Simulation summary

## ZnTe [F-43m], S on Te's site
r2SCAN+rVV10 with HSE06 band edges results
only stable charge: 0.00 e

## gaseous BMe2(SMe), name: (methanethiolato)dimethylborane
ωB97X-D3(BJ) results
Hirshfeld charge on the B atom: 0.13 e
Hirshfeld charge on each methyl ligand: -0.06 e
Hirshfeld charge on the methanethiolato ligand: -0.01 e

## nickel monoaluminide (NiAl) [Pm-3m, cubic], (401) face, unreconstructed vicinal with (100) terraces ending in Al, minimum-energy edge termination in PBEsol with chemical potentials halfway between their limits, least coordinated site 8-coordinate Al, 0.5 Al missing per repeat compared with bulk and terraces
LDA on rescaled PBEsol geometries results
remark: not checked against measurements
work function: 4.3 eV
measured: NiAl (Pm-3m): work function 4.8 eV (single crystal, (110) face)

## reaction Ta(N(CH3)2)4N* → Ta(N(CH3)2)4* + N* on N-terminated ε-TaN(10-11)
harmonic transition-state theory on r2SCAN+rVV10//rev-vdW-DF2 results
remark: the same calculation in rev-vdW-DF2 missed its lab check on barriers; the saddle has no imaginary mode on a rigid slab; the barrier may be too low, as DFT didn't follow the whole path
log10 of the forward rate constant in s⁻¹ (200 °C): -3.1
log10 of the forward rate constant in s⁻¹ (300 °C): -0.3
log10 of the forward rate constant in s⁻¹ (400 °C): 1.7
log10 of the backward rate constant in s⁻¹ (300 °C, per site at unit coverages): 6.1

## Mo(CH2CHCH2)4 adsorbed on the Mo (110) facet
RPBE//rev-vdW-DF2 results
remark: the same calculation in rev-vdW-DF2 missed its lab check on binding energies
harmonic free energy of adsorption at 10 Pa (200 °C): 0.66 eV
harmonic free energy of adsorption at 10 Pa (300 °C): 0.92 eV
harmonic free energy of adsorption at 10 Pa (400 °C): 1.18 eV

## Si(111), with one H on each top Si atom, etch step (*Si)SiCl3 + Cl2(g) → *SiCl + SiCl4(g) (Cl2 breaking the last Si-Si back bond; once the site has reacted with 2 HCl), 1.15 nm² cell
RPBE//r2SCAN+rVV10 results
remark: not checked against measurements
reaction energy (from the separated reactants to the separated products): -3.72 eV

## Ca-doped rocksalt ZnO with 33.3% of the cation sites substituted, relaxed lattice parameters and positions (zero stress), one Zn32Ca16O48 SQS, no configurational averaging
LDA results
remark: the same calculation in HSE06 missed its lab check
computed band gap (counting any defect levels): 2.0 eV

## a-SiO2 with a surface OH coverage of 4.1 per nm², reaction O-H* + SiH3Me → O-SiH2Me* + H2 (SiH3Me = methylsilane), supercell area 1.45 nm², p_gas = 10 Pa
transition-state theory on ωB97M-V//r2SCAN+rVV10 results
remark: r2SCAN+rVV10 missed its lab check on sticking probabilities; one patch of a glass that a learned potential made; the slab has a lower form
log10 of the net rate per site in s⁻¹, ignoring competing reactions (150 °C): -13.8
log10 of the net rate per site in s⁻¹, ignoring competing reactions (250 °C): -11.2
log10 of the net rate per site in s⁻¹, ignoring competing reactions (350 °C): -9.3
log10 of the net rate per site in s⁻¹, ignoring competing reactions (450 °C): -8.0

## the gas-phase dissociative ionization e⁻ + InMe(NiPr2) → InMe + NiPr2⁺ (rearranged) + 2 e⁻
r2SCAN-D4//ωB97X-D3(BJ) results
remark: not checked against measurements
thermochemical threshold energy at 0 K: 6.29 eV

## bare TiN(100), RuO4 adsorbed on a full inhibitor layer of pivalic acid (bound by tBuCOOH → C5H9O2* + ½ H2; 3.9 per nm²), less one molecule per cell,, 1.78 nm² cell
rev-vdW-DF2//r2SCAN+rVV10 results
remark: not checked against measurements; its electronic state is in doubt
molecular adsorption energy (negative if bound): -3.55 eV

## gaseous SiOCl2, name: dichlorooxosilicon
ωB97X-D3(BJ) results
Si-O distance: 1.505 Å
Si-Cl distance (center to ligand): 2.002 Å
Cl-Si-Cl angle: 108 degrees
Cl-Si-O angle: 126 degrees

## the reaction TaHF4* → TaF4* + H* on Al-terminated Al3Ta(110)
harmonic transition-state theory on RPBE//rev-vdW-DF2 results
log10 of the forward rate constant in s⁻¹ (200 °C): 10.8
log10 of the forward rate constant in s⁻¹ (300 °C): 11.3
log10 of the forward rate constant in s⁻¹ (400 °C): 11.6
log10 of the backward rate constant in s⁻¹ (300 °C, per site at unit coverages): 12.4

## La-doped rocksalt Al0.75Sc0.25N with 4.17% of the cation sites substituted, relaxed lattice parameters and positions (zero stress), one Al34Sc12La2N48 SQS, no configurational averaging
HSE06 on r2SCAN+rVV10 geometries results
remark: this method missed its lab check
computed band gap (counting any defect levels): 2.5 eV

## the gas-phase reaction MoOF4 + Si(NH2)(OSiH3)3 → MoO(NHSi(OSiH3)3)F3 + HF, second reactant: a molecular model of an amino group on oxide; surface modeled: silicon oxynitride
PW6B95-D3(BJ)//ωB97X-D3(BJ) results
remark: not checked against measurements; the new group bends back onto the metal, which a surface may not allow
reaction enthalpy at 298 K: 1.6 kJ/mol

## amorphous InGaZnO4, Zn atom (neighbours O at 1.91, 1.98 and 2.01 Å; H at 1.74 Å; nearest metal Ga at 2.91 Å; 1.74 Å from the defect) at an O vacancy holding two H (charge +2; as one H on metal and a hydroxyl; the missing O was bonded to 2 In, 1 Ga and 1 Zn; nearest metals In at 2.0 Å, Zn at 2.1 Å, Ga at 2.3 Å, In at 2.8 Å and Zn at 3.2 Å)
LAK ΔSCF on r2SCAN geometries results
remark: not checked against measurements; a learned potential made the glass; without the cell's charged background, about 0.2 eV higher per unit of positive charge
core-level Zn 2p binding-energy shift (relative to its element's mean in the defect-free film): 0.39 eV

## amorphous In-Ga-Zn oxide (In:Ga:Zn = 10:1:1), H atom (neighbours In at 1.85 Å (which has 5 O), In at 2.14 Å (4 O); nearest O at 2.56 and 2.78 Å) at an O vacancy holding one H (charge -1; as H on metal; the missing O was bonded to 3 In; nearest metals In at 2.1 Å, In at 2.1 Å, In at 3.1 Å, In at 3.6 Å and Ga at 3.7 Å)
HSE06 on r2SCAN geometries results
remark: such values missed their lab check, which had only other elements; a learned potential made the glass; it may ionize in a larger cell; metals trap two of the electrons, and in HSE06 such forms are almost never as stable as charge +1; includes a lasting rearrangement of the glass
quadrupole coupling C_Q of ²H: 0.039 MHz
field-gradient asymmetry η: 0.50